First-principles data

Crystal, Symmetry, System, Theory, Remark, Result, experimental value
(0001) Au2Cu surface, P-3m1, 13.4-Å-thick slab, WC, -, average DOS within approximately ±0.2 eV of the Fermi level 0.302 states/eV per atom, -
(110) TiNbCN surface, P4/mmm, 8.7-Å-thick slab, LDA (VWN), -, average DOS within approximately ±0.2 eV of the Fermi level 0.404 states/eV per atom, -
(11-20) WC-type MoN surface, P-6m2, 10.0-Å-thick slab, PBEsol, -, average DOS within approximately ±0.2 eV of the Fermi level 0.548 states/eV per atom, -
PdNi, P-6m2, "(11-20) surface, 9.3 Å film", r2SCAN, -, average DOS within approximately ±0.2 eV of the Fermi level 0.937 states/eV per atom; spin polarisation of the electronic states near the Fermi level -72.70 %; largest local magnetic moment (spin contribution) 1.063 μ_B, -
(110) alpha-Ta surface, -, 16.4-Å-thick slab, PBEsol, -, average DOS within approximately ±0.2 eV of the Fermi level 1.317 states/eV per atom, -
AuAg, R-3m, "(11-20) surface, 5.7 Å film", PBEsol, -, average DOS within approximately ±0.2 eV of the Fermi level 0.280 states/eV per atom, -
NbWSe4, Cm, -, PBE+D3(BJ), -, average DOS within approximately ±0.2 eV of the Fermi level 0.494 states/eV per atom, -
rock-salt CrN, -, -, PBE, not the ground state, average DOS within approximately ±0.2 eV of the Fermi level 1.227 states/eV per atom; average band velocity magnitude at E_F 2.301 10⁵ m/s; spin polarisation of the electronic states near the Fermi level 64.06 %; largest local magnetic moment (spin contribution) 1.903 μ_B, "ordered moment 2.4 μB (for Cr, in the orthorhombic phase below the Néel point, by neutron diffraction)"
(001) rutile IrO2 surface, -, 9.5-Å-thick slab, PBEsol, -, average DOS within approximately ±0.2 eV of the Fermi level 0.682 states/eV per atom, -
Cu, -, "(001) film, about 7 Å thick, with ruthenium in place of the outermost copper", r2SCAN, -, average DOS within approximately ±0.2 eV of the Fermi level 1.054 states/eV per atom, -
ordered PtGe0.5Si0.5, -, "(100) film, approximately 7 Å thick, indexed in the ordered unit cell, with Pb on the outermost Ge sites", LDA, -, average DOS within approximately ±0.2 eV of the Fermi level 0.411 states/eV per atom, -
(010) W2MoGe2Si4 surface, C2/m, 9.1-Å-thick slab, PBEsol, -, average DOS within approximately ±0.2 eV of the Fermi level 0.537 states/eV per atom, -
LiC6, P6/mmm, "(10-10) surface, 3.7 Å film", PBEsol, -, average DOS within approximately ±0.2 eV of the Fermi level 0.183 states/eV per atom, -
(100) AgNiIn surface, I4mm, 7.9-Å-thick slab, PBEsol, -, average DOS within approximately ±0.2 eV of the Fermi level 0.596 states/eV per atom, -
(010) ordered Co2Si0.5Ge0.5 surface, P21/m, 5.6-Å-thick slab, PBEsol, -, average DOS within approximately ±0.2 eV of the Fermi level 1.197 states/eV per atom; spin polarisation of the electronic states near the Fermi level -55.59 %; largest local magnetic moment (spin contribution) 1.679 μ_B, -
(10-10) TaN surface, P-62m, 7.5-Å-thick slab, PBEsol, -, average DOS within approximately ±0.2 eV of the Fermi level 0.376 states/eV per atom, -
hcp Y, P63/mmc, "(10-10) surface, 9.3 Å film", r2SCAN, -, average DOS within approximately ±0.2 eV of the Fermi level 1.805 states/eV per atom, -
(10-10) MgAg surface, R-3m, 3.4-Å-thick slab, PBE, doubtful, average DOS within approximately ±0.2 eV of the Fermi level 0.364 states/eV per atom, -
Pt2AgZn, P4/mmm, "(110) surface, 4.0 Å film", r2SCAN, doubtful, average DOS within approximately ±0.2 eV of the Fermi level 0.557 states/eV per atom, -
D03-ordered Fe3Co, -, -, PBE, doubtful, average DOS within approximately ±0.2 eV of the Fermi level 0.548 states/eV per atom; average band velocity magnitude at E_F 3.643 10⁵ m/s; spin polarisation of the electronic states near the Fermi level -6.35 %, -
(001) Pt2Al9 surface, P21/c, 4.4-Å-thick slab, PBEsol, -, average DOS within approximately ±0.2 eV of the Fermi level 0.472 states/eV per atom, -
MoSiO4, Cmmm, "(100) surface, 12.7 Å film", LDA, -, average DOS within approximately ±0.2 eV of the Fermi level 0.183 states/eV per atom, -
D023-ZrGa3, I4/mmm, "(100) surface, 4.0 Å film", r2SCAN, doubtful, average DOS within approximately ±0.2 eV of the Fermi level 0.462 states/eV per atom, -
AgIn2, P-3m1, "(10-11) surface, 5.4 Å film", PBE, -, average DOS within approximately ±0.2 eV of the Fermi level 0.521 states/eV per atom, -
Mg2Ag, -, "(001) film, about 10 Å thick, with lithium in place of the outermost magnesium", PBEsol, doubtful, average DOS within approximately ±0.2 eV of the Fermi level 0.348 states/eV per atom, -
WMo2, P-3m1, "(10-10) surface, 11.5 Å film", LDA, -, average DOS within approximately ±0.2 eV of the Fermi level 0.693 states/eV per atom, -
PrCuAl3, I4mm, "(100) surface, 4.2 Å film", PBEsol, -, average DOS within approximately ±0.2 eV of the Fermi level 1.960 states/eV per atom; spin polarisation of the electronic states near the Fermi level 62.13 %; largest local magnetic moment (spin contribution) 2.061 μ_B, -
(11-20) AlCu surface, P-6m2, 5.6-Å-thick slab, LDA, -, average DOS within approximately ±0.2 eV of the Fermi level 0.456 states/eV per atom, -
(110) Li surface, Fm-3m, 7.6-Å-thick slab, LDA, -, average DOS within approximately ±0.2 eV of the Fermi level 0.489 states/eV per atom, -
SrHfTe6, Amm2, "sheet, 2 layers", LDA+SOC, -, average DOS within approximately ±0.2 eV of the Fermi level 0.367 states/eV per atom, -
(001) β-ZrSi surface, Cmcm, 9.4-Å-thick slab, PBEsol, doubtful, average DOS within approximately ±0.2 eV of the Fermi level 0.327 states/eV per atom, -
(110) TiMoGe2Si2 surface, F222, 6.3-Å-thick slab, PBE, -, average DOS within approximately ±0.2 eV of the Fermi level 0.651 states/eV per atom, -